DFT results

GW (G0W0@PBE) gives ordered MoSe0.5Te1.5 (P3m1) (+2% axial strain in the [0001] direction) a calculated minimum vertical band gap of 1.059 eV. HSE06 gives Sc2CaSi2O8 (P-3c1) a calculated minimum vertical band gap of 6.355 eV. HSE06@PBE gives a two-dimensional (2D) nanosheet of SnSiS2Se2 a calculated minimum vertical band gap of 1.443 eV. HSE06 predicts that GeC5 (P3m1) ((0001) biaxial strain, ε = +2.4%) has a calculated minimum vertical band gap of 3.668 eV. PBEsol predicts that Zn2HgCdTe4 (R3m) has a calculated minimum vertical band gap of 0.212 eV. PBEsol0 predicts that CuNa2LiSe2 (P-6m2) ((0001) biaxial strain, ε = +1%) has a calculated minimum vertical band gap of 2.144 eV. PBE0 gives ruthenium diselenide (Pnnm) a calculated minimum vertical band gap of 2.567 eV. PBE gives BeLiSb (P63mc) a calculated minimum vertical band gap of 1.214 eV. GW (G0W0@PBEsol) gives ordered Ge0.375Si0.625 (Cmm2) (under uniaxial strain of +1.6% in the [010] direction, other dimensions fixed) a calculated minimum vertical band gap of 0.745 eV. HSE06@PBE gives HgPbTe2 (R3m) (ε_biax = +3.6% in the (0001) plane, all other strains zero) a calculated minimum vertical band gap of 0.867 eV. PBE predicts that ordered GaP0.8As0.2 (R3m) has a calculated minimum vertical band gap of 1.094 eV. When GaP0.8As0.2 (alloy, F-43m) is measured, the smallest direct gap is 2.44 eV (polycrystal, 1e+17 carriers per cm³, 300 K, electroreflectance). B3PW91 gives Al3PAsSb (P3m1) a calculated minimum vertical band gap of 1.795 eV. WC gives tetragonal strontium hafnate (I4/mcm) ((001) biaxial strain, ε = -2.25%) a calculated minimum vertical band gap of 4.017 eV. Experiment gives SrHfO3 (Pnma) a band gap of 6.1 eV (film, spectroscopic ellipsometry). r2SCAN predicts that barium orthostannate (Pnma) has a calculated minimum vertical band gap of 3.521 eV. HSE06 gives a two-dimensional (2D) nanosheet of ordered Cd0.5Hg0.5Br2 (at the lattice parameters of CdHgCl4) a calculated minimum vertical band gap of 3.270 eV. PBE+D3(BJ) predicts that AuNa2KO2 (I4mm) has a calculated minimum vertical band gap of 2.353 eV.